Compound & Symmetry & System & measured & Functional & Remark & Result \\
\hline
chalcopyrite CdSnAs2 & - & Mg_{Cd}, on 1 of 8 sublattice sites & - & MACE-MPA-0 (machine-learned potential) & - & substitution energy -0.69 eV \\
Co5Pd2Ni & R3m & - & - & EAM (force field) & - & Hill-averaged shear modulus G_H 58.41 GPa; Young's modulus (Voigt–Reuss–Hill average) 157.3 GPa; stiffness matrix element C11 268.6 GPa; stiffness matrix element C12 130.4 GPa; stiffness matrix element C13 112.0 GPa; stiffness matrix element C33 289.1 GPa \\
(10-10) AuSn2Sb surface & R-3m & 7.3 Å thick layer & - & r2SCAN & - & surface energy 0.39 J/m2 \\
(11-20) LuTlPo2 surface & R-3m & 13.2 Å thick layer & - & r2SCAN & - & CBM depth below vacuum 3.23 eV \\
La5Pb3S & P63/mcm & N_{i}⁰, periodic cell with 36 atoms & - & LDA & - & electronic density of states near the Fermi level (within about 0.4 eV) 0.621 states/eV per atom \\
SnTi3O7 & P21/m & Bi_{Sn}, on 1 of 4 sublattice sites & - & r²SCAN+rVV10 & doubtful: it includes the strain energy of another functional's geometry & substitution energy 0.80 eV \\
Sr4MnRe3Si4 & I-42m & - & - & PBEsol & not the ground state & heat of formation -0.24 eV per atom \\
ordered Ir4Mg2.5Cd0.5Si & Amm2 & - & - & HSE06 & - & electronic density of states near the Fermi level (within about 0.4 eV) 0.234 states/eV per atom; energy relative to the composition-weighted average of Ir4Cd3Si and Ir4Mg3Si in their I4/mmm forms -11.31 meV/atom \\
(001) Ni4Al surface & I4/m & 7.1 Å thick layer & - & HSE06 & doubtful: it includes the strain energy of another functional's geometry & surface energy 2.32 J/m2 \\
V3Cr5 & P4/mmm & - & - & r²SCAN+rVV10 & - & volume 11.8 Å³ per atom \\
Au3Ag2In2 & P-1 & (001) surface, 19.8 Å film & - & PBEsol & - & vacuum work function 4.11 eV \\
Hf5Sn3B4N4 & Cm & - & - & PBEsol & - & heat of formation -0.74 eV per atom \\
Hf2SnSe4Te2 & P3m1 & La_{Hf} (next to 6 Se), on 1 of 8 sublattice sites & - & r²SCAN+D3(BJ) & - & electronic density of states near the Fermi level (within about 0.4 eV) 0.232 states/eV per atom \\
La3Ir2 & R-3 & Y_{La} (14-fold site), on 1 of 18 sublattice sites & - & r2SCAN & - & substitution energy -0.29 eV \\
ordered MoS1.5Se0.5 & R3m & As_{Se} (site 1 of 2), on 1 of 6 sublattice sites & MoS1.5Se0.5 (alloy, P63/mmc): optical gap = 1.79 eV (1 layer, photoluminescence) & r²SCAN0 & doubtful: the run may have ended in a false, metastable or unconverged electronic or spin state & theoretical largest spacing between adjacent energy levels near the Fermi level 0.677 eV; theoretical energy gap between occupied and unoccupied states 0.000 eV; net magnetic moment of the simulation cell (spin only) 0.500 Bohr magnetons; largest on-site spin moment 0.148 Bohr magnetons \\
Sn4GeTe5 & I4 & - & - & PET-OMAD-S (machine-learned potential) & without LO-TO splitting & ω_max(Γ) 116 cm-1 \\
WPt & Amm2 & Co_{Pt} (next to 4 Pt and 8 W), on 1 of 18 sublattice sites & - & r2SCAN & - & substitution energy 1.09 eV \\
SnSi8C & P1 & Sn_{i}⁰, periodic cell with 30 atoms & - & LDA & - & theoretical energy gap between occupied and unoccupied states 0.000 eV \\
(10-11) LaCu2P2 surface & P-3m1 & 12.1 Å thick layer & - & HSE06 & - & theoretical band gap 0.00 eV \\
(100) CaMgZn2Al surface & I-4m2 & 8.4 Å thick layer & - & r2SCAN & - & surface energy 0.98 J/m2 \\
Tl6SBr4 & P4/mnc & neutral Br vacancy, 44-atom cell, from the pure elements & - & HSE06 & doubtful: it includes the strain energy of another functional's geometry & formation energy 3.07 eV \\
Al2GaB3N6 & P31m & neutral B vacancy, 36-atom cell, from the pure elements & - & LDA & doubtful: it includes the strain energy of another functional's geometry & formation energy 6.63 eV \\
ordered InP0.5Sb0.5 & I-42d & - & - & PBEsol & without LO-TO splitting & ω_max(Γ) 307 cm-1 \\
Bi2Sb2Se3Te3 & - & I substituting for Se (3-fold site) in a sheet, 1 in 6 & - & HSE06 & - & theoretical largest spacing between adjacent energy levels near the Fermi level 0.684 eV; theoretical energy gap between occupied and unoccupied states 0.000 eV \\
IrRh3 & I4/mmm & - & - & OFR2 & - & electronic density of states near the Fermi level (within about 0.4 eV) 1.219 states/eV per atom \\
(010) YbH2O2Cl surface & P21/m & 3.5 Å thick layer & - & PBEsol & doubtful: the average over energy may be far from the value at the Fermi level itself, and can even change the other way & electronic density of states near the Fermi level (within about 0.2 eV) 3.249 states/eV per atom \\
(001) Ta2NiSi2 surface & C2/m & 8.0 Å thick layer & - & r2SCAN & - & mean nearest-neighbour (NN) spacing 2.401 angstrom; slab thickness between the outermost nuclei 6.517 angstrom; shortest nearest-neighbor distance 2.220 angstrom \\
CaPtAl3 & Fmm2 & - & - & r²SCAN+SOC & - & electronic density of states near the Fermi level (within about 0.4 eV) 0.413 states/eV per atom \\
Sc2CrC2 & C2/m & Co_{Cr}, on 1 of 6 sublattice sites & - & PBEsol & - & electronic density of states near the Fermi level (within about 0.4 eV) 0.597 states/eV per atom \\
(010) In2Al surface & Fddd & 4.8 Å thick layer & - & HSE06 & doubtful: it includes the strain energy of another functional's geometry & surface energy 0.57 J/m2 \\
ordered Ca2NCl0.5I0.5 & R-3m & As_{N}, on 1 of 8 sublattice sites & - & MS1 & doubtful: it includes the strain energy of another functional's geometry & substitution energy 0.39 eV \\
Cr3Ni5 & Cmmm & V_{Ni}⁰ (site 1 of 3), periodic cell with 32 atoms & - & r²SCAN+rVV10 & doubtful & electronic density of states near the Fermi level (within about 0.4 eV) 0.990 states/eV per atom; DOS spin polarization near E_F 36.91 %; net magnetic moment of the simulation cell (spin only) 26.4 Bohr magnetons; largest on-site spin moment 2.855 Bohr magnetons \\